Computed values

LaRu<sub>2</sub>Ge<sub>2</sub> [I4/mmm] / r2SCAN / atomic volume: 18.8 Å³/atom
Pa3In [I4/mmm] / r2SCAN+rVV10 / atomic volume: 24.2 Å³/atom
Ra2Pd2CuTl [Cm] / r2SCAN / atomic volume: 28.6 Å³/atom
CuSe [F-43m] / r2SCAN / atomic volume: 20.1 Å³/atom; vs measured: CuSe (P63/mmc): volume = 19.31 Å³/atom (diffraction)
Mg<sub>2</sub>(CN<sub>2</sub>)Cl<sub>2</sub> [P-3m1] / r2SCAN / atomic volume: 16.0 Å³/atom
Pd<sub>2</sub>Pb<sub>2</sub>Ge [Cmc2<sub>1</sub>] / r2SCAN+rVV10 / atomic volume: 21.2 Å³/atom
NaHSeO<sub>4</sub> [P2<sub>1</sub>/c] / r2SCAN / atomic volume: 12.9 Å³/atom; vs measured: volume = 13.01 Å³/atom (diffraction)
Y2O2Te [P-3m1] / HSE06 / atomic volume: 18.9 Å³/atom
LiZn2GaO4 [Pmn21] / r2SCAN / atomic volume: 11.3 Å³/atom
La<sub>3</sub>BiO<sub>4</sub>I<sub>4</sub> [Pmm2] / r2SCAN / atomic volume: 27.1 Å³/atom
Ba<sub>2</sub>LaN<sub>2</sub> [R-3m] / rev-vdW-DF2 / atomic volume: 26.8 Å³/atom
4H-SiC / r2SCAN / atomic volume: 10.3 Å³/atom; vs measured: SiC (24-layer polytype, R3m): volume = 10.37 Å³/atom (diffraction)